Computed values

compound  symmetry  case  functional  result  experimental value
C54 titanium disilicide  -  6 GPa  GGA-PBEsol  cell parameter a 4.698 Å; unit cell dimension b 8.060 Å; cell length c 8.424 Å; D_calc 4.332 g/cm^3; mean NN distance 2.497 Å; min. Ti–1NN distance 2.510 Å  TiSi2 (Fddd): a = 4.8, b = 8.268, c = 8.552 Å (diffraction, on the paper's own axes); TiSi2 (Fddd) at ambient pressure: density 4.13 g/cm³ (pycnometry)
GeSiC2  R3m  -  GGA-PBEsol  cell parameter a 3.148 Å; cell length c 16.15 Å; D_calc 4.482 g/cm^3; mean NN distance 1.765 Å; min. Ge–1NN distance 1.967 Å; maximum first-shell Ge–neighbour separation r_max 1.967 Å  -
copper  #225  12 GPa  GGA-PBEsol  cell parameter a 3.491 Å; D_calc 9.922 g/cm^3; mean NN distance 2.468 Å; min. Cu–1NN distance 2.468 Å; maximum first-shell Cu–neighbour separation r_max 2.468 Å; relative change in volume ΔV/V0 -5.935 %  Cu (Fm-3m) at ambient pressure: density 8900 kg/m³ (300 K); Cu (fcc, Fm-3m) at ambient pressure: a = 3.62 Å (300 K)
NbSiAs  P4/nmm  -3.6% biaxial strain in the (001) plane  GGA-PBEsol  cell parameter a 3.350 Å; cell length c 8.033 Å; D_calc 7.216 g/cm^3; mean NN distance 2.537 Å; min. Nb–1NN distance 2.621 Å; maximum first-shell Nb–neighbour separation r_max 2.850 Å  unstrained NbSiAs (P4/nmm): a = 3.491, c = 7.899 Å
cubic aluminum monophosphide  -  0.5 GPa  GGA-PBEsol  cell parameter a 5.466 Å; D_calc 2.357 g/cm^3; mean NN distance 2.367 Å; min. Al–1NN distance 2.367 Å; maximum first-shell Al–neighbour separation r_max 2.367 Å; relative change in volume ΔV/V0 -0.566 %  AlP (F-43m) at ambient pressure: a = 5.463 Å (298 K); AlP (cubic, F-43m) at ambient pressure: density 2.4 g/cm³ (300 K)
molybdenum monophosphide  #187  6 GPa  GGA-PBEsol  cell parameter a 3.177 Å; cell length c 3.159 Å; D_calc 7.634 g/cm^3; mean NN distance 2.420 Å; min. Mo–1NN distance 2.420 Å; maximum first-shell Mo–neighbour separation r_max 2.420 Å  MoP (P-6m2) at ambient pressure: density 7.34 g/cm³; MoP (hexagonal, P-6m2) at ambient pressure: a = 3.222, c = 3.191 Å
Pd  Fm-3m  at 10 GPa  GGA-PBEsol  cell parameter a 3.819 Å; D_calc 12.69 g/cm^3; mean NN distance 2.701 Å; min. Pd–1NN distance 2.701 Å; maximum first-shell Pd–neighbour separation r_max 2.701 Å; relative change in volume ΔV/V0 -4.257 %  Pd (Fm-3m) at ambient pressure: a = 3.891 Å, density 12.02 g/cm³ (wrought metal)
argutite (germanium oxide)  -  12 GPa  GGA-PBEsol  cell parameter a 4.341 Å; cell length c 2.863 Å; D_calc 6.440 g/cm^3; mean NN distance 1.867 Å; min. O–1NN distance 1.867 Å; maximum first-shell O–neighbour separation r_max 1.871 Å  GeO2 (P42/mnm) at ambient pressure: a = 4.407, c = 2.862 Å (diffraction); GeO2 (rutile, P42/mnm) at ambient pressure: density 6.2777 g/cm³ (298 K, X-ray density)
wurtzite indium mononitride  -  5 GPa  GGA-PBEsol  cell parameter a 3.493 Å; cell length c 5.635 Å; D_calc 7.186 g/cm^3; mean NN distance 2.128 Å; min. In–1NN distance 2.128 Å; maximum first-shell In–neighbour separation r_max 2.137 Å  InN (P63mc) at ambient pressure: a = 3.544 Å; InN (wurtzite, P63mc) at ambient pressure: density 6810 kg/m³ (300 K)
rock-salt strontium monotelluride  #225  0.5 GPa  GGA-PBEsol  cell parameter a 6.570 Å; D_calc 5.040 g/cm^3; mean NN distance 3.285 Å; min. Te–1NN distance 3.285 Å; maximum first-shell Te–neighbour separation r_max 3.285 Å; relative change in volume ΔV/V0 -1.336 %  SrTe (cF8, Fm-3m) at ambient pressure: a = 6.66 Å; SrTe (rock-salt, Fm-3m) at ambient pressure: density 4.83 g/cm³
ScInN2  P-4m2  -0.5% biaxial strain in the (001) plane  GGA-PBEsol  cell parameter a 3.476 Å; cell length c 4.870 Å; D_calc 5.298 g/cm^3; mean NN distance 2.105 Å; min. N–1NN distance 2.086 Å; maximum first-shell N–neighbour separation r_max 2.159 Å  -
wurtzite aluminium nitride  -  4.5 GPa  GGA-PBEsol  cell parameter a 3.093 Å; cell length c 4.943 Å; D_calc 3.324 g/cm^3; mean NN distance 1.878 Å; min. Al–1NN distance 1.878 Å; maximum first-shell Al–neighbour separation r_max 1.890 Å  AlN (P63mc) at ambient pressure: a = 3.111, c = 4.978 Å; AlN (wurtzite, P63mc) at ambient pressure: density 3.27 g/cm³ (ceramic)